First-principles data

Bi2 Mn1 Te4 (space group R-3m) by optB88-vdW, Reuss's bound, as under hydrostatic pressure -> bulk modulus B0 31 GPa
EuO (space group Fm-3m) by r2SCAN+D4 -> bulk modulus B0 107 GPa; vs observed: bulk modulus = 92 GPa (single crystal, 78 K, adiabatic)
rhodochrosite (MnCO3) (space group R-3c) by vdW-DF2, Reuss's bound, as under hydrostatic pressure -> bulk modulus B0 91 GPa; vs observed: bulk modulus = 107 GPa (calcite structure, powder, 300 K, high-pressure energy-dispersive XRD)
Cl1 Cr1 O1 (space group Pmmn) by BEEF-vdW, Reuss's bound, as under hydrostatic pressure -> bulk modulus B0 24 GPa; vs observed: bulk modulus = 29 GPa (orthorhombic FeOCl-type layered ambient phase, single crystal, single-crystal x-ray diffraction in diamond anvil cell)
perovskite KNiF3 by rev-vdW-DF2 -> bulk modulus B0 83 GPa; vs observed: bulk modulus = 85.07 GPa (cubic perovskite, 298 K, adiabatic, from single-crystal elastic constants, ultrasonic pulse)
CuSiO3·H2O (space group R-3) by PBE0 -> bulk modulus B0 99 GPa
Nd1 O3 Sc1 (space group Pnma) by rVV10 -> bulk modulus B0 162 GPa
Mg2Si (space group Fm-3m) by optB86b-vdW -> bulk modulus B0 55 GPa; vs observed: bulk modulus = 57 GPa
fluorite CeO2 by LAK -> bulk modulus B0 179 GPa; vs observed: bulk modulus = 220 GPa (powder, high-pressure synchrotron X-ray diffraction)
CsCl-type LaAg by PBE0 -> bulk modulus B0 54 GPa; vs observed: bulk modulus = 48.9 GPa (270 K, from measured elastic constants)
honeycomb Li2IrO3 by PBE0 -> bulk modulus B0 101 GPa; vs observed: bulk modulus = 106 GPa (single crystal, synchrotron single-crystal XRD to 3.8 GPa)
orthorhombic ZnSb by optB86b-vdW -> bulk modulus B0 51 GPa; vs observed: bulk modulus = 54.75 GPa (single crystal, 300 K, Hill average of ultrasonic elastic constants)
CeRhAs (space group Pnma) by DFT-LDA -> bulk modulus B0 110 GPa; vs observed: bulk modulus = 70 GPa (250 K, synchrotron powder XRD in a diamond anvil cell to 2.5 GPa)
Ca1 O4 W1 (space group I41/a) by vdW-DF-cx -> bulk modulus B0 81 GPa; vs observed: bulk modulus = 77.28 GPa (tetragonal, 295 K, Hill average of measured adiabatic single-crystal elastic constants)
Ca3Cr2Si3O12 (space group Ia-3d) by r2SCAN+U -> bulk modulus B0 161 GPa; vs observed: bulk modulus = 162 GPa (uvarovite, powder, isothermal, static compression)
matlockite-type SrClF (space group P4/nmm) by vdW-DF2 -> bulk modulus B0 50 GPa; vs observed: bulk modulus = 53.7 GPa